DFT (r2SCAN) gives SrAgSn in P6̄m2, no. 187 a volume per atom of 28 Å³/atom.
DFT (r2SCAN) predicts that Li₄Eu₂InSb in R3̄m, no. 166 has a volume per atom of 22 Å³/atom.
DFT-PBE gives Ba2CaReO6 in Fm-3m a volume per atom of 15 Å³/atom. When Ba2CaReO6 (Fm-3m) is measured, the volume is 14.66 Å³/atom (diffraction).
r2SCAN+rVV10 predicts that KNa5Bi2 in P4/mmm has a volume per atom of 28 Å³/atom.
PBE0 gives BaPb₂F₆ in Immm, no. 71 a volume per atom of 18 Å³/atom.
DFT (r2SCAN) gives Sr₂CoSbO₆ in P2₁/c, no. 14 a volume per atom of 12 Å³/atom.
DFT (r2SCAN) gives Be6Nb2VN9 in P1 a volume per atom of 9 Å³/atom.
r2SCAN+U gives Y₂CuTiO₆ in P2₁/m, no. 11 a volume per atom of 13 Å³/atom.
DFT (r2SCAN) gives MoTc₂Si in P4/mmm, no. 123 a volume per atom of 14 Å³/atom.
DFT (r2SCAN) gives MnCoZnGe in I4̄m2, no. 119 a volume per atom of 13 Å³/atom.
DFT (r2SCAN) predicts that Li₃YCrN₃ in R3̄, no. 148 has a volume per atom of 11 Å³/atom.
DFT (r2SCAN) predicts that CuFeO₂ (cuprous ferrite) in Pna2₁, no. 33 has a volume per atom of 12 Å³/atom. As measured, CuFeO2 (R-3m) has a volume of 11.41 Å³/atom (diffraction).
DFT-PBE gives NdRh₂Si₂ in I4/mmm, no. 139 a volume per atom of 17 Å³/atom. In the lab, it shows a volume of 16.59 Å³/atom (diffraction).
DFT (r2SCAN) predicts that ScIrS₃ in R3̄, no. 148 has a volume per atom of 19 Å³/atom.
DFT (r2SCAN) gives Ni₆SbTe₂ in I4mm, no. 107 a volume per atom of 15 Å³/atom.
r2SCAN+rVV10 predicts that Ba(OH)I in Pnma has a volume per atom of 25 Å³/atom.